First-principles data

CdZn4S5 in R3m, +1% uniaxial strain along [0001] by DFT (PBEsol) => lattice constant a 3.831 Å, lattice constant c 48.06 Å, density 4.357 g/cm³, mean distance to the nearest neighbour 2.343 Å, shortest distance from Zn to its first shell of neighbours 2.320 Å, longest distance from Zn to its first shell of neighbours 2.344 Å
NaCuSe in P4/nmm, +1.2% axial strain in the [110] direction by DFT (PBEsol) => lattice constant a 4.033 Å, lattice constant c 6.783 Å, density 4.984 g/cm³, mean distance to the nearest neighbour 2.652 Å, shortest distance from Se to its first shell of neighbours 2.510 Å, longest distance from Se to its first shell of neighbours 2.510 Å [lab value: unstrained NaCuSe (P4/nmm): a = 4.1, c = 6.82 Å (diffraction)]
Ti3ZrNb2N6 in P3m1 by PET-OMat-S (machine-learned potential) => elastic constant C44 167.8 GPa, Poisson's ratio (Hill average) 0.290, longitudinal speed of sound in a polycrystal 8.099 km/s, transverse speed of sound in a polycrystal 4.405 km/s, elastic Debye temperature 668.0 K
Ti3MoSi3Ge in Pm by DFT (PBE) => volume 15.1 Å³/atom
ordered Hf0.25Ti0.75N in R-3m, +1% axial strain in the [0001] direction by PET-MAD-S 1.6 (machine-learned potential) => volume 10.1 Å³/atom
AgCoAs2O7 in P21 by DFT (r2SCAN) => largest spin moment on one atom 2.890 μB
lanthanum copper oxyselenide in P4/nmm, biaxially strained by +2% in the (001) plane by DFT (PBEsol) => strain normal to the (001) plane -2.394 %
ruthenium metal in Fm-3m by SevenNet-0 (machine-learned potential) => bulk modulus 273 GPa [lab value: Ru (P63/mmc): bulk modulus 320.8 GPa (298 K, isothermal)]
ordered Na0.75Li0.25S in P-3m1 by DFT (PBEsol) => volume 20.2 Å³/atom
MgHg5S3Se3 in P3m1 by SevenNet-0 (machine-learned potential) => formation energy -0.36 eV/atom
HfZr2MoC2N2 in Cm, under biaxial strain of +2.25% in the (001) plane, other dimensions fixed by DFT (r2SCAN) => mean distance to the nearest neighbour 2.254 Å, shortest distance from C to its first shell of neighbours 2.216 Å, longest distance from C to its first shell of neighbours 2.514 Å
WTe2, sheet by HSE06@PBE => electron affinity 3.40 eV
MgZn4CdO6 in P3m1, -0.8% biaxial strain in the (0001) plane by DFT (PBE) => lattice constant a 3.303 Å, lattice constant c 16.36 Å, density 5.312 g/cm³, mean distance to the nearest neighbour 2.005 Å, shortest distance from Zn to its first shell of neighbours 1.974 Å, longest distance from Zn to its first shell of neighbours 2.017 Å
Zn3SSe2 in P3m1, +1% axial strain in the [1-100] direction by DFT (PBEsol) => mean transverse strain -0.295 %
epsilon-iron monosilicide in P2_13, +1.6% axial strain in the [001] direction by CHGNet 0.3.0 (machine-learned potential) => energy relative to the unstrained cell 0.450 meV/atom, uniaxial stress, positive in tension 0.872 GPa
CaIrO3-type Ga2O3 in Cmcm by WC (remark: doubtful: it includes the strain energy of another functional's geometry) => energy relative to the R-3c structure 230.9 meV/atom
ordered Sn0.5Ge0.5 in P6_3mc by DFT (r2SCAN) => bulk modulus 55 GPa
Ta2Mo3Co3 in Amm2, external pressure of 2.5 GPa by DFT (PBE) => computed band gap 0.00 eV
In2GaAlP4 in Cm by GW (G0W0@PBE) => computed band gap 2.02 eV [lab value: Al0.25Ga0.25In0.5P (alloy, F-43m): band gap 2.25 eV (disordered alloy, at direct-indirect crossover composition)]
CaF2-type nickel disilicide, biaxially strained by +2.4% in the (001) plane by MACE-MPA-0 (machine-learned potential) (remark: without LO-TO splitting) => highest zone-center phonon 291 cm-1
Zn2SSe in P-4m2, -1.5% uniaxial strain along [100] by GW (G0W0@PBE) => computed band gap 2.61 eV
FePdPt2 in I4/mmm by DFT (LDA) => density of states within about 0.2 eV of the Fermi level 0.992 states/eV per atom, mean Fermi velocity 3.134 10⁵ m/s, spin polarisation near the Fermi level -5.95 %, largest spin moment on one atom 2.982 μB
Ge5SiN8 in R-3m, +2.25% biaxial strain in the (11-20) plane by HSE06@PBE => computed band gap 2.66 eV
LuOs3B2 in P6/mmm by CHGNet 0.3.0 (machine-learned potential) => volume 13.3 Å³/atom [lab value: volume 13.16 Å³/atom (diffraction)]